Calculations on trigonal CaGa₂Si₂O₈ (P-3c1) with PBE yield an a-axis length of 5.220 angstrom, a lattice parameter c of 15.18 angstrom, a D_calc of 3.372 g/cc and a mean distance to the closest neighbouring atom of 1.720 angstrom.
With PBEsol, we obtain for GeTiO4 (P-3m1) (+1.5% uniaxial strain along [11-20]) an a-axis length of 5.731 angstrom, a lattice parameter c of 18.90 angstrom, a D_calc of 2.254 g/cc, a mean distance to the closest neighbouring atom of 1.755 angstrom, a shortest bond length from Ge to its first coordination sphere of 1.737 angstrom and a distance from germanium to the furthest atom in its first coordination sphere of 1.747 angstrom.
Calculations on Tb2MnAl12 (P4/nbm) with PBE yield an a-axis length of 5.897 angstrom and a lattice parameter c of 16.47 angstrom.
With PBE+U, we obtain for tetragonal NaFeCrO₄ (P4₃22) an a-axis length of 6.157 angstrom and a lattice parameter c of 8.272 angstrom.
Calculations on hexagonal Ba₃BPO₃ (P6₃/mmc) (+2% (0001) biaxial strain) with PBEsol yield an a-axis length of 5.578 angstrom, a lattice parameter c of 13.14 angstrom, a D_calc of 4.706 g/cc, a mean distance to the closest neighbouring atom of 2.135 angstrom, a shortest bond length from Ba to its first coordination sphere of 2.701 angstrom and a distance from barium to the furthest atom in its first coordination sphere of 2.797 angstrom. Experiment gives unstrained Ba3BPO3 (P63/mmc) a = 5.502, c = 13.506 Å (diffraction).
With PBE, we obtain for alpha-cadmium sulfate (Pmn2₁) an a-axis length of 6.571 angstrom, a length of lattice vector b of 4.870 angstrom, a lattice parameter c of 4.898 angstrom, a D_calc of 4.418 g/cc, a mean distance to the closest neighbouring atom of 1.624 angstrom and a shortest bond length from O to its first coordination sphere of 1.483 angstrom. In experiments on it, a = 6.558, b = 4.698, c = 4.719 Å (diffraction, on the paper's own axes) and the density is 4.69 g/cm³ (293 K).
Calculations on rhombohedral AgPd₃Zn₄ (R-3m) (at 6 GPa) with PBEsol yield an a-axis length of 5.595 angstrom, a lattice parameter c of 12.24 angstrom, a D_calc of 10.33 g/cc, a mean distance to the closest neighbouring atom of 2.603 angstrom, a shortest bond length from Ag to its first coordination sphere of 2.603 angstrom and a distance from silver to the furthest atom in its first coordination sphere of 2.797 angstrom.
With PBEsol, we obtain for rhombohedral BiFeO3 (R3c) (+2.4% biaxial strain in the (0001) plane) an a-axis length of 5.678 angstrom, a lattice parameter c of 13.37 angstrom, a D_calc of 8.346 g/cc, a mean distance to the closest neighbouring atom of 2.024 angstrom, a shortest bond length from O to its first coordination sphere of 1.955 angstrom and a distance from oxygen to the furthest atom in its first coordination sphere of 2.492 angstrom. Experiment gives unstrained BiFeO3 (R3c) a density of 8.4 g/cm³. Experiment gives unstrained BiFeO3 (rhombohedral R3c perovskite) a = 5.58, c = 13.9 Å (298 K, hexagonal axes).